First-principles data

- alpha-V2O5 (Pmmn): OFR2 calculated E_g 1.9 eV; vs lab value: band gap 2.2 eV
- AgAu (Pmma): HSEsol calculated E_g 0.0 eV
- Au2SiSe3 (Cmc21), on the lattice of Au2SiS3: DD-RSH-CAM calculated E_g 2.1 eV
- trigonal Al2BPAs2 (P3m1), P = 12 GPa: DFT-HSE06 calculated E_g 1.0 eV
- rhombohedral HgCd4S2Se3 (R3m): optB88-vdW calculated E_g 0.0 eV
- Ba3SrNb2O9 (P-3m1), +1% uniaxial strain along [11-20]: DFT (LDA) calculated E_g 2.9 eV
- orthorhombic ScLaO3, uniaxial [010] strain of -1.2%: GW (G0W0@r2SCAN) calculated E_g 6.6 eV; vs lab value: unstrained ScLaO3 (Pnma): band gap 6.0 eV (onset of optical conductivity)
- ferroelectric TaLiO3: AK13 calculated E_g 4.3 eV; vs lab value: optical gap 4.7 eV (near-stoichiometric ferroelectric TaLiO3, UV-visible-NIR absorption)